Calculations on Y2HfO5 [No. 63] with HSE06 yield a calculated least direct gap of 5.96 eV, a calculated band gap with spin-orbit coupling of 5.82 eV, a density of 5.87 g/cm³ and an energy above competing phases of 30 meV/atom.
Calculations on Cu2ZnGeTeSe3 [No. 1] with HSE06 yield a calculated least direct gap of 0.97 eV and a calculated band gap with spin-orbit coupling of 0.85 eV.
With HSE06, we obtain for Sr3Fe3TaSi2O14 [No. 150] a calculated least direct gap of 4.36 eV, a density of 4.78 g/cm³ and an energy above competing phases of -1 meV/atom.
With HSEsol, we obtain for CaAgO2 [No. 12] a calculated least direct gap of 1.46 eV, a calculated band gap with spin-orbit coupling of 1.16 eV, a density of 5.72 g/cm³ and an energy above competing phases of -2 meV/atom.
Calculations on FeOCl-type TiNI with HSE06 yield a calculated least direct gap of 0.54 eV and a calculated band gap with spin-orbit coupling of 0.47 eV.
With r²SCAN+rVV10, we obtain for BiTa3O9 [No. 11] a calculated least direct gap of 3.44 eV.
Calculations on stannite Cu2CdGeSe4 [No. 121] with HSE06 yield a calculated least direct gap of 0.87 eV and a calculated band gap with spin-orbit coupling of 0.80 eV. Experimentally, Cu2CdGeSe4 (I-42m) has a band gap of 1.2 eV (α, stannite type) and a band gap of 1.29 eV (300 K).
With r2SCAN, we obtain for LiAlSi [No. 216] a calculated least direct gap of 1.96 eV.
With HSE06, we obtain for Zn2SnS4 [I-42m] a calculated least direct gap of 2.80 eV.
With HSE06, we obtain for Tm2MgTiO6 [P21/c] (remark: 4f levels left out) a calculated least direct gap of 5.15 eV and a calculated band gap with spin-orbit coupling of 4.98 eV.
Calculations on Al2SiSe [No. 122] with HSE06 yield a calculated least direct gap of 1.97 eV.
With r²SCAN+rVV10, we obtain for InF3 [No. 167] (no spin) a calculated least direct gap of 5.12 eV. In the lab, InF3 (R-3c) shows a band gap of 8.2 eV.
With HSE06, we obtain for calcite-type AlBO3 a calculated least direct gap of 8.05 eV.
With HSE06, we obtain for Ra3WN4 [No. 61] a calculated least direct gap of 2.60 eV.
With r2SCAN, we obtain for HfZr3O8 [No. 1] a calculated least direct gap of 4.27 eV.
With HSE06+D3, we obtain for Mg3TeO6 [No. 148] a calculated least direct gap of 5.68 eV, a calculated band gap with spin-orbit coupling of 5.45 eV, a density of 4.61 g/cm³ and an energy above competing phases of -45 meV/atom. Experiment gives it a density of 4.45 g/cm³ (single crystal, X-ray density, X-ray diffraction).
With HSE06, we obtain for YInTe2 [R-3m] a calculated least direct gap of 1.37 eV.
With HSE06, we obtain for RbBiSiS4 [P21/c] a calculated least direct gap of 2.95 eV.
Calculations on 1T-TiS2 [No. 164] with r²SCAN+rVV10 yield a calculated least direct gap of 0.61 eV.
Calculations on MgHg2Te3 [Cc] with HSE06 yield a calculated least direct gap of 1.00 eV, a calculated band gap with spin-orbit coupling of 0.71 eV, a density of 6.43 g/cm³ and an energy above competing phases of 10 meV/atom.
Calculations on CaAl2Si2-type BaMg2As2 [No. 164] with HSE06 yield a calculated least direct gap of 2.22 eV and a calculated band gap with spin-orbit coupling of 1.56 eV.
With HSE06, we obtain for M'-YTaO4 a calculated least direct gap of 6.11 eV. Experiment gives YTaO4 (C2/c) an optical gap of 5.0 eV (single crystal, absorption edge from Tauc plots of polarized transmittance).
Calculations on Gd3Si2O8Br [Ima2] with HSE06 yield a calculated least direct gap of 5.67 eV.
Calculations on AgZn2AlTe4 [No. 121] with HSE06 yield a calculated least direct gap of 2.07 eV and a calculated band gap with spin-orbit coupling of 1.82 eV.